{"formula": "TaS2 (tantalum disulfide)", "sg": "R-3m", "case": "isolated sheet, 1 ML", "xc": "MACE-MPA-0 (machine-learned potential)", "remark": "doubtful: it includes the strain energy of another functional's geometry", "ΔHf [eV per atom]": -1.03}
{"formula": "Cs2PdPt2Se4(1 1 0) surface", "sg": "Fmmm", "case": "d_slab = 11.4 Å", "xc": "r²SCAN", "E_vac − EF [eV]": 4.05}
{"formula": "AuYS2(11-20) surface", "sg": "P3m1", "case": "d_slab = 8.8 Å", "xc": "r²SCAN", "electron affinity χ [eV]": 3.38}
{"formula": "In6Ga6TeS2Se9", "sg": "P31m", "case": "bismuth substitutional on selenium (site 1 of 4), sublattice concentration 1/9", "xc": "r2SCAN+D3(BJ)", "computed largest eigenvalue gap in the neighborhood of the Fermi level [eV]": 0.508, "computed energy of the lowest unoccupied state relative to the highest occupied state [eV]": 0.000}
{"formula": "ordered W0.5Mo0.5S0.75Te1.25", "sg": "Pm", "case": "neutral tellurium antisite on the sulfur site (site 2 of 3), 24-atom supercell", "xc": "HSE06", "computed largest eigenvalue gap in the neighborhood of the Fermi level [eV]": 0.864, "computed energy of the lowest unoccupied state relative to the highest occupied state [eV]": 0.864}
{"formula": "ordered In0.625Al0.375N", "sg": "Cm", "case": "neutral nitrogen vacancy (site 6 of 8), 32-atom cell, chemical potentials of the pure elements", "xc": "PBEsol", "E_f [eV]": 3.09}
{"formula": "MgGeO3", "sg": "C2/m", "case": "(001) surface, 11.8 Å film", "lab value": "bulk MgGeO3 (Pbca): optical gap 5.68 eV (polycrystal, 295 K, diffuse reflectance)", "xc": "LDA", "computed energy gap [eV]": 2.41}
{"formula": "Mo3Sn(0001) surface", "sg": "P63/mmc", "case": "d_slab = 4.7 Å", "xc": "PW91", "remark": "doubtful: it includes the strain energy of another functional's geometry", "surface formation energy [J m-2]": 1.31}